Q: What does r2SCAN meta-GGA give for the (1 1 0) facet of PtLaGe (space group #109) (t_film = 4.6 Å) (remark: doubtful: it includes the strain energy of another functional's geometry)?
A: The surface formation energy is 1.07 J/m².

When TaSi2 (P6222) is measured, the work function is 4.71 eV (298 K).
Task: estimate the r2SCAN meta-GGA result for the (0001) facet of C40 TaSi2 (space group #180) (t_film = 11.0 Å).
Answer: E_vac − EF 4.20 eV

Q: What does HSEsol give for a neutral hafnium vacancy defect (Vac_Hf) in a sheet of ZrHf2S6 (periodic cell with 36 atoms) (remark: doubtful: the cell's symmetry or starting geometry may have kept it from a lower structure)?
A: The theoretical widest band gap in the vicinity of the Fermi level is 0.983 eV, the theoretical energy of the lowest unoccupied state relative to the highest occupied state is 0.000 eV, the net spin magnetization integrated over the cell is 4 Bohr magnetons and the highest spin magnetic moment among all atomic sites is 0.357 Bohr magnetons.

Task: estimate the DFT (PBE) result for the (100) surface of α-RbAlF4 (space group P4/mbm) (10.4 Å film).
Answer: surface formation energy 0.35 J/m²

Q: What does r2SCAN meta-GGA give for the (1 1 0) facet of GaLiO2 (space group #123) (t_film = 4.2 Å)?
A: The E_vac − E_VBM is 6.13 eV.

In the lab, CrSb (P63/mmc) shows a volume of 19.88 Å³/atom (diffraction).
Q: What does DFT (PBE) give for NiAs-type CrSb (space group #194)?
A: The V/N is 20.5 Å³ per atom.

When undoped SiO2 (quartz, P3121) is measured, the band gap is 9.0 eV (approximate).
Task: estimate the DFT (PBEsol) result for a silver-for-silicon substitution (Ag_Si) in α-quartz SiO2 (1 in every 9 substituted).
Answer: theoretical widest band gap in the vicinity of the Fermi level 3.652 eV and theoretical energy of the lowest unoccupied state relative to the highest occupied state 0.000 eV

Experiment gives PbTe (Fm-3m) a bulk modulus of 38.9 GPa (6-coordinated).
Q: What does PET-OMat-S (machine-learned potential) give for rock-salt PbTe?
A: The bulk modulus B0 is 37 GPa.